Computed values

bromide of Millon's base (Hg$_2$NBr) / HSE06 hybrid DFT / theoretical band gap 2.06 eV
hafnium tungsten oxide HfWO$_5$ (space group C2/m) / rSCAN / theoretical band gap 1.94 eV
intermetallic V$_5$Pd (space group C2/m), (001) plane strained biaxially by -1.5% / optPBE-vdW / theoretical band gap 0.00 eV
niobium carbide Nb$_2$C (space group P$\bar{3}$m1), +2.25% (10$\bar{1}$0) biaxial strain, out-of-plane dimension fixed / GGA-PBEsol / theoretical band gap 0.00 eV; vs expt.: unstrained NbC0.5 (alloy, orthorhombic): band gap 0 eV (a metal, no gap)
C$_3$H$_8$ClNO$_4$ (space group P2$_1$/c), at 4 GPa / HSE06+D3 / theoretical band gap 8.44 eV
Cd$_3$BeS$_2$Te$_2$ (space group Pmm2) / PBE0 / theoretical band gap 2.25 eV
TiNb3SSe7 (space group P3m1) / r²SCAN+D3(BJ) / theoretical band gap 0.00 eV
cesium silver zinc selenide CsAgZnSe$_2$ (space group Cmme), in the CsAuZnSe$_2$ lattice / GW (G0W0@r²SCAN) / theoretical band gap 3.15 eV
TiPt2Al4 (space group R-3m), +1.5% biaxial strain in the (11-20) plane / PBEsol+DMFT / theoretical band gap 0.00 eV
Fe5Co6In (space group Immm), +0.8% biaxial strain in the (001) plane / HISS / theoretical band gap 0.00 eV
Y$_6$ScBN$_8$ (space group P2/m) / HSE06 hybrid DFT / theoretical band gap 1.29 eV
intermetallic Hf$_2$V$_3$Rh (space group R$\bar{3}$m), (0001) plane strained biaxially by -1% / HSE06 hybrid DFT / theoretical band gap 0.00 eV
tungsten chromium boride W$_3$CrB$_4$ (space group Imm2), uniaxial strain ∥ [100]: -0.75% / r2SCAN meta-GGA / theoretical band gap 0.00 eV
Ag3PS4 (space group I-42m) / GW (G0W0@HSE06) / theoretical band gap 2.42 eV; vs expt.: Ag3PS4 (Pmn21): band gap 2.43 eV (powder, diffuse reflectance)
hafnium tin sulfide Hf$_4$SnS$_{10}$ (space group C2/m) / revPBE0 / theoretical band gap 2.34 eV
nickel hafnium silicide Ni$_4$HfSi$_3$ (space group Cmm2) / HSE06 hybrid DFT (remark: doubtful: it relaxed to a cell whose proportions differ from the given one's by over 8%) / theoretical band gap 0.00 eV
TaTi2S2Se4 (space group P3m1) / HSE06+D3(BJ) / theoretical band gap 0.00 eV
Sn6H18F2N2Pd (space group C2/m), at 1.5 GPa / MN15 / theoretical band gap 5.10 eV
LuBiC$_3$N$_6$ (space group R3), (0001) plane strained biaxially by +2% / LAK / theoretical band gap 3.41 eV
CdI2-type SiS$_2$ (space group P$\bar{3}$m1), [0001]–[1$\bar{1}$00] shear strain: +6.75% / DD-RSH-CAM / theoretical band gap 2.39 eV
C12H12Cl12 (space group P-1) / HSE06 hybrid DFT / theoretical band gap 5.93 eV
cesium lanthanum sulfide CsLaS$_2$ (space group R$\bar{3}$m), +1.6% (11$\bar{2}$0) biaxial strain, out-of-plane dimension fixed / r2SCAN meta-GGA / theoretical band gap 2.84 eV
AgFeClBr$_3$ (space group P1) / HSE06 hybrid DFT / theoretical band gap 2.69 eV
Li2ScGaSe2Te2 (space group P1) / revPBE0 / theoretical band gap 2.58 eV
intermetallic VAu$_2$ (space group Cmcm), (010) plane strained biaxially by +3.6% / HSE06 hybrid DFT / theoretical band gap 0.00 eV
zirconium cobalt silicide ZrCoSi (space group Pnma), (100) plane strained biaxially by +3% / HSE06 hybrid DFT / theoretical band gap 0.00 eV
SnSi$_3$O$_8$ (space group C2), +4.5% (001) biaxial strain, out-of-plane dimension fixed / DFT-LDA (remark: doubtful: the cells may differ in a second way, such as a distortion that only some of them made, so their differences needn't come from the stated change) / theoretical band gap 3.49 eV
VS$_2$H (space group R3m) / HSE06+D3(BJ) / theoretical band gap 1.33 eV
C$_2$I$_4$O$_2$Pt$_2$ (space group C2/c), (010) plane strained biaxially by +1.6% / r²SCAN+SOC / theoretical band gap 1.73 eV
Cd$_3$MgS$_2$Te$_2$ (space group Pmm2) / BLYP+D3 / theoretical band gap 0.94 eV
Al$_4$NP$_2$Sb (space group Amm2), [010]–[001] shear strain: +3% / GGA-PBEsol / theoretical band gap 0.00 eV
TiNiCu4Al2 (space group Pmmm), -2% biaxial strain in the (010) plane / HSEsol / theoretical band gap 0.00 eV